DFT results

Within r2SCAN, Cs2SnF6 (space group P-3m1) is found to have a cell volume per atom of 19.3 Å³/atom. EuTl3 (space group Pm-3m) was studied in r2SCAN, where its cell volume per atom equals 28.5 Å³/atom. Experimentally, it has a volume of 26.26 Å³/atom (diffraction). WNBr₃ (space group #11) was studied in r2SCAN+rVV10, where its bulk modulus equals 14 GPa. Within r2SCAN+U, MgV4O5 (space group R3m) is found to have a crystal density of 5.16 g cm⁻³ and a decomposition energy ΔEd (compound minus competing phases) of 50 meV atom⁻¹.